Simulation summary

Cs3LaV2O8 (cesium lanthanum vanadium oxide) (space group #164) / a search for hops corrected in HSE06 (with a learned potential, which alone relaxed some or all structures) / lowest barrier to long-range interstitial Cu migration with the HSE06 hybrid functional 0.873 eV
ScNiSr2PO3 (space group #129) / DFT-PBEsol / V/N 15 Å³/atom
h-gallium telluride / DFT-HSE06 / computed smallest valence-to-conduction band separation at the same k-point 1.48 eV; vs expt.: GaTe (P63/mmc): smallest direct gap = 1.45 eV (film, optical transmission)
ZrTiAs (zirconium titanium arsenide) (space group #62), (1 1 2) slab / r2SCAN+rVV10 / surface energy γ 2.1 J m-2
HgSn2As2 (space group C2/m), no spin / r2SCAN+rVV10 / mass per unit volume 7.38 g/cc / atomization energy per atom 2.77 eV atom⁻¹ / electronic DOS g(EF) 0.267 per eV per atom
SrMg9Ag3 (space group C2/m) / DFT-r2SCAN / ΔHf -0.1 eV atom⁻¹
Ca2Mg2Ga15 (space group R-3m), (0001) surface / DFT-r2SCAN / surface energy γ 0.5 J m-2
InSn2Bi intermetallic (space group #122) / r2SCAN+rVV10 / V/N 37 Å³/atom
CdBeSi2P4 (space group #82) / DD-RSH-CAM with spin-orbit coupling / computed DD-RSH-CAM Eg(min. direct) − Eg(fundamental) 0.01 eV
Mg2PdAl3 intermetallic (space group #166) / DFT-r2SCAN / mass per unit volume 3.81 g/cc / energy relative to competing phases 36 meV/atom / atomization energy per atom 3.42 eV atom⁻¹ / electronic DOS g(EF) 0.34 per eV per atom
Ta2AlC MAX phase (space group P63/mmc) / DFT-r2SCAN / surface energy γ of the lowest-energy face in its most stable termination 1.99 J m-2 / work function of the most stable termination of the lowest-energy surface 4.26 eV
EuGdCuO4 (space group I4mm), (100) surface / r2SCAN+U+rVV10 / surface energy γ 1.6 J m-2
PbLi2GeS4 (space group #121) / DFT-r2SCAN / V/N 21 Å³/atom
TiK2Si3O9 (space group #146) / DFT-HSE06 / computed bandgap 5.3 eV
Sc7AgB24O48 (space group #5) / PBE0 / ΔHf -2.7 eV atom⁻¹
Ti5N2 (titanium nitride) (space group #15), (5 1 0) slab / DFT-r2SCAN / work function φ 4.1 eV
LuAu2 intermetallic (space group #139) / DFT-r2SCAN / shear modulus G 48 GPa / modulus of elasticity in tension 127 GPa
KNb4O6 (space group P4/mmm) / DFT-r2SCAN / shear modulus G 107 GPa / modulus of elasticity in tension 273 GPa
InIr2O6 (indium iridium oxide) (space group #11), (1 0 0) slab / DFT-r2SCAN (remark: with the H2O split) / adsorption energy of H2O at a cation site -1.37 eV / adsorption energy difference (H2O minus NH3) at a metal or metalloid cation site -0.08 eV
ScAgGe (scandium silver germanide) (space group #189), (10-11) slab / DFT-r2SCAN / surface energy γ 1.3 J m-2
Ag3CuS2 (silver copper sulfide) (space group #88) / DFT-r2SCAN / ΔHf -0.1 eV atom⁻¹
Sr2RhZn (space group R3m) / DFT-r2SCAN / ΔHf -0.4 eV atom⁻¹
InAsTe3 (space group P21/c) / r2SCAN+rVV10 / V/N 34 Å³/atom
Y3PdSn3 (space group C2/m), (20-1) surface / RPBE / RPBE-calculated hydrogen adsorption energy ΔE_H* -0.08 eV / RPBE-calculated sulfur adsorption energy ΔE_S* -1.935 eV / RPBE adsorption energy of H relative to that of S 1.85 eV
SrPb3S4 (strontium lead sulfide) (space group #166) / DFT-HSE06 / computed bandgap 1.5 eV
Zr12Si3O32PCl (space group #5), nonmagnetic calculation / DFT-r2SCAN / V/N 11 Å³/atom
CrGa15Bi8P8 (chromium gallium bismuth phosphide) (space group #5) / r2SCAN+rVV10 (remark: the magnetic order is undecided) / magnetic moment 0.1 Bohr magnetons per atom
Sc4O (space group Cmce), (041) surface / RPBE / RPBE-calculated hydrogen adsorption energy ΔE_H* -1.09 eV
Cd2ZnS3 (space group Cc), neutral Cd vacancy, Cd-rich / r2SCAN+rVV10 / formation energy E_f 4.2 eV
ordered SrTe0.5S0.5 (space group #166) / r2SCAN+rVV10 / shear modulus G 29 GPa / modulus of elasticity in tension 70 GPa
Y2Ge2O7 (space group P-1) / DFT-HSE06 / computed bandgap 5.7 eV
SrAc5Se8 (strontium actinium selenide) (space group #82) / r2SCAN+rVV10 (remark: 61% if the elements aren't told apart) / area fraction of the dominant facet family in the Wulff shape 29 %